Simulation summary

Hg$_{2}$Zn$_{3}$Se$_{2}$Te$_{3}$ in R3m, No. 160, on the lattice of Cd2Zn3Se2Te3
functional: M06-SX
theoretical smallest direct gap: 0.386 eV

K$_{2}$ZnSe$_{2}$ in Ibam, No. 72, on the lattice of K2ZnTe2
functional: r²SCAN+D4
theoretical smallest direct gap: 2.100 eV

BeMg2Zn2Te5 in R3m, +2.4% uniaxial strain along [1-100]
functional: DFT-HSE06
theoretical smallest direct gap: 2.520 eV

KPtO6I in P312, +0.75% biaxial strain in the (11-20) plane
functional: r²SCAN0
theoretical smallest direct gap: 4.899 eV

ordered In$_{0.6}$Ga$_{0.4}$P in R3m, No. 160
functional: HISS
theoretical smallest direct gap: 1.775 eV

Cs4Sn3PbSb4 in P3m1, -1.6% biaxial strain in the (10-10) plane
functional: evGW@r²SCAN
theoretical smallest direct gap: 0.398 eV

Rb2YH5 in I4mm
functional: HISS
theoretical smallest direct gap: 4.510 eV

ordered Sn$_{0.5}$Ge$_{1.5}$O$_{3}$ in R3, No. 146
functional: DFT-HSE06
theoretical smallest direct gap: 4.250 eV

Y$_{2}$ScInN$_{4}$ in P4mm, No. 99
functional: DFT-HSE06
theoretical smallest direct gap: 1.456 eV

2H-GaS, +1.2% shear strain between [1-100] and [0001]
functional: DSH
theoretical smallest direct gap: 3.309 eV
observed: unstrained GaS (P63/mmc): smallest direct gap 2.92 eV (modulated reflectance at room temperature)

GaBP$_{2}$ in P3m1, No. 156
functional: DFT-PBEsol
theoretical smallest direct gap: 0.999 eV

Cu$_{2}$InGaSe$_{2}$S$_{2}$ in Fmm2, No. 42, -2.25% uniaxial strain along [010], other dimensions held
functional: B1WC
theoretical smallest direct gap: 1.101 eV
observed: Cu2InGaSe2S2 (alloy, I-42d): band gap 1.56 eV (nanostructure, 295 K, optical absorption)

OI$_{2}$ in I4$_{1}$/amd, No. 141
functional: HSE06+D3(BJ)
remark: doubtful
theoretical smallest direct gap: 0.503 eV

MgSc$_{2}$HfO$_{6}$ in R-3, No. 148
functional: HISS
theoretical smallest direct gap: 7.412 eV

Ba$_{3}$SrAu$_{2}$O$_{4}$I$_{2}$ in Cm, No. 8
functional: DD-r²SCANH+SOC
theoretical smallest direct gap: 4.267 eV

PbBiO2F in P21/m, +1.5% uniaxial strain along [001]
functional: DFT-r2SCAN
theoretical smallest direct gap: 2.864 eV

Cd$_{5}$HgS$_{2}$Te$_{4}$ in P3m1, No. 156
functional: HISS
theoretical smallest direct gap: 1.039 eV

CaTiO$_{3}$ in R3c, No. 161
functional: PBEsol+U
theoretical smallest direct gap: 3.301 eV
observed: CaTiO3 (orthorhombic perovskite, Pnma): smallest direct gap 3.5 eV (Gamma-Gamma, approximate)

CsK$_{2}$Au$_{3}$Br$_{6}$ in C2/m, No. 12
functional: B1WC
theoretical smallest direct gap: 4.533 eV

Al$_{6}$P$_{3}$As$_{2}$Sb in P-4m2, No. 115
functional: DFT-PBEsol
theoretical smallest direct gap: 0.843 eV

CaAu$_{2}$GeS$_{2}$Se$_{2}$ in C2, No. 5
functional: HSE12
theoretical smallest direct gap: 2.503 eV

CaIn$_{2}$SnO$_{6}$ in R3, No. 146, +1.5% biaxial strain in the (10-10) plane
functional: MS-PBEl
theoretical smallest direct gap: 2.086 eV

PbYAgS$_{2}$Se in Cmcm, No. 63
functional: CAM-B3LYP
theoretical smallest direct gap: 5.021 eV

SnZr$_{2}$S$_{3}$Se$_{3}$ in P3m1, No. 156
functional: HSE06+D3(BJ)
theoretical smallest direct gap: 1.907 eV
shear modulus (Hill average): 29.40 GPa
Young's modulus (Hill average): 71.97 GPa
elastic constant C11: 136.8 GPa
elastic constant C12: 30.40 GPa
elastic constant C13: 13.10 GPa